{"compound": "Pb₂OICl", "space_group": "Cmme, No. 67", "method": "HSE06", "theoretical lowest direct bandgap [eV]": 3.21, "theoretical SOC-corrected band gap [eV]": 2.36, "theoretical minimum direct band gap with spin-orbit coupling [eV]": 2.82}
{"compound": "SrCa2WO6", "space_group": "R3", "method": "HSE06", "theoretical lowest direct bandgap [eV]": 5.14, "theoretical SOC-corrected band gap [eV]": 4.95, "theoretical minimum direct band gap with spin-orbit coupling [eV]": 5.00}
{"compound": "Ga2VBr8", "space_group": "C2/m", "method": "HSE06", "theoretical lowest direct bandgap [eV]": 3.18}
{"compound": "YAlH₆", "space_group": "R3̄m, No. 166", "method": "HSE06", "theoretical lowest direct bandgap [eV]": 3.77, "theoretical SOC-corrected band gap [eV]": 3.07}
{"compound": "K₂UNp₂S₆", "space_group": "C2/m, No. 12", "method": "r²SCAN+rVV10", "theoretical lowest direct bandgap [eV]": 0.60}
{"compound": "NaTaS2", "space_group": "P63/mmc", "method": "HSE06", "theoretical lowest direct bandgap [eV]": 1.93, "theoretical SOC-corrected band gap [eV]": 1.03, "theoretical minimum direct band gap with spin-orbit coupling [eV]": 1.90}
{"compound": "C₄H₂O₄Pb", "space_group": "P2₁/c, No. 14", "method": "HSE06", "theoretical lowest direct bandgap [eV]": 4.41, "theoretical SOC-corrected band gap [eV]": 4.30, "theoretical minimum direct band gap with spin-orbit coupling [eV]": 4.30}
{"compound": "LiInAs", "space_group": "P3̄m1, No. 164", "method": "HSE06", "theoretical lowest direct bandgap [eV]": 0.44, "theoretical SOC-corrected band gap [eV]": 0.42, "theoretical minimum direct band gap with spin-orbit coupling [eV]": 0.42}
{"compound": "Eu₂O₂Br", "space_group": "C2/m, No. 12", "method": "HSE06", "theoretical lowest direct bandgap [eV]": 0.23}
{"compound": "Tl₂HgGeSe₄", "space_group": "I4̄2m, No. 121", "method": "HSE06", "theoretical lowest direct bandgap [eV]": 1.17, "theoretical SOC-corrected band gap [eV]": 0.95, "theoretical minimum direct band gap with spin-orbit coupling [eV]": 0.95, "observed": "band gap 1.28 eV (tetragonal I-42m, 300 K, optical absorption)"}
{"compound": "praseodymium oxytelluride", "space_group": "I4/mmm, No. 139", "method": "HSE06", "remark": "4f levels left out", "theoretical lowest direct bandgap [eV]": 2.96, "theoretical SOC-corrected band gap [eV]": 2.24, "theoretical minimum direct band gap with spin-orbit coupling [eV]": 2.69, "observed": "band gap 2.6 eV (powder, diffuse reflectance)"}
{"compound": "C12H5Cl2N5O7", "space_group": "P-1", "method": "HSE06", "theoretical lowest direct bandgap [eV]": 3.09, "theoretical SOC-corrected band gap [eV]": 3.05}
{"compound": "FrEu₂Cr₂F₁₁", "space_group": "I4/mmm, No. 139", "method": "HSE06", "theoretical lowest direct bandgap [eV]": 3.01}
{"compound": "C₈H₁₀Cl₂O₂Ru", "space_group": "P1̄, No. 2", "method": "HSE06", "theoretical lowest direct bandgap [eV]": 3.59, "theoretical SOC-corrected band gap [eV]": 3.58}
{"compound": "olivine-type Mn2SiS4", "space_group": "Pnma", "method": "HSE06", "theoretical lowest direct bandgap [eV]": 2.52}
{"compound": "InTeF", "space_group": "P21/m", "method": "HSE06", "theoretical lowest direct bandgap [eV]": 1.72, "theoretical SOC-corrected band gap [eV]": 1.58, "theoretical minimum direct band gap with spin-orbit coupling [eV]": 1.65}